DFT results

Q: What does PBE+D3 give for rock-salt cesium chloride (remark: doubtful; without LO-TO splitting)?
A: The maximum zone-center phonon frequency (no LO-TO splitting) is 105 cm^-1.
Measurements on CsCl (Pm-3m) find a highest zone-centre phonon of 101 cm⁻¹ (film, far-infrared transmission).